Computed values

SevenNet-0 (machine-learned potential) predicts that cubic K2WCl6 (No. 225) (-0.5% biaxial strain in the (001) plane) has an average volume per atom of 28.2 A^3/atom. CHGNet 0.3.0 (machine-learned potential) gives Mn2AuZn (P4/mmm) (-0.75% uniaxial strain along [001]) an average volume per atom of 15.7 A^3/atom. PET-OMat-S (machine-learned potential) gives AlGaO3 (R-3) an average volume per atom of 9.4 A^3/atom. rev-vdW-DF2 predicts that tetragonal VWO4 (No. 119) has an average volume per atom of 10.4 A^3/atom. r2SCAN predicts that cubic perovskite LaFeO3 has an average volume per atom of 11.8 A^3/atom. In experiments on LaFeO3 (Pnma), the volume is 12.10 Å³/atom (50 K, diffraction). PBEsol predicts that tetragonal InNaO (No. 123) has an average volume per atom of 16.6 A^3/atom. PBEsol predicts that cubic Ta6AuCu (No. 200) has an average volume per atom of 16.9 A^3/atom. r2SCAN gives tetragonal NaTlSe2 (No. 119) an average volume per atom of 26.2 A^3/atom. LDA predicts that monoclinic GeSi2O6 (No. 5) (+1.6% uniaxial strain along [100]) has an average volume per atom of 12.2 A^3/atom. LDA gives tetragonal Hg3S2Se (No. 119) an average volume per atom of 25.9 A^3/atom. PBEsol predicts that TaMn2 Laves phase has an average volume per atom of 12.7 A^3/atom. Experiment gives it a volume of 13.26 Å³/atom (diffraction). PET-OMat-S (machine-learned potential) predicts that orthorhombic Hf2GeNbO8 (No. 25) has an average volume per atom of 11.2 A^3/atom. PBE gives Pb2ZrTiO6 (Amm2) an average volume per atom of 14.2 A^3/atom. PBEsol predicts that rock-salt CaTe (Fm-3m) (+1% uniaxial strain along [001]) has an average volume per atom of 31.5 A^3/atom. Experimentally, unstrained CaTe (Fm-3m) has a volume of 31.93 Å³/atom (diffraction). rev-vdW-DF2 gives trigonal ordered Sn0.5Ge0.5Se2 (No. 164) (+1.2% uniaxial strain along [0001]) an average volume per atom of 24.6 A^3/atom. CHGNet 0.3.0 (machine-learned potential) predicts that ZrBeSi (P63/mmc) (-0.75% biaxial strain in the (10-10) plane) has an average volume per atom of 14.7 A^3/atom. r²SCAN+rVV10 gives HfZrCN (P3m1) (+2.4% uniaxial strain along [1-100]) an average volume per atom of 12.4 A^3/atom. SevenNet-l3i5 (machine-learned potential) gives monoclinic HfO2 an average volume per atom of 11.7 A^3/atom. Experimentally, it has a volume of 11.53 Å³/atom (diffraction). PBEsol predicts that tetragonal ordered Ta0.5Nb0.5Co3 (No. 123) (+2% uniaxial strain along [100]) has an average volume per atom of 11.6 A^3/atom. PBE predicts that orthorhombic CdHgMg2Se4 (No. 25) has an average volume per atom of 28.5 A^3/atom. PBEsol predicts that NaInFe4O8 (F-43m) (remark: not the ground state) has an average volume per atom of 11.4 A^3/atom. PBEsol gives orthorhombic Ti2TaWAl8 (No. 44) (+1.5% uniaxial strain along [100]) an average volume per atom of 15.5 A^3/atom. LDA predicts that rhombohedral ordered GaTe0.5S0.5 (No. 166) (-1% biaxial strain in the (10-10) plane) has an average volume per atom of 20.6 A^3/atom. PBE predicts that hexagonal AgPt (No. 187) has an average volume per atom of 16.5 A^3/atom.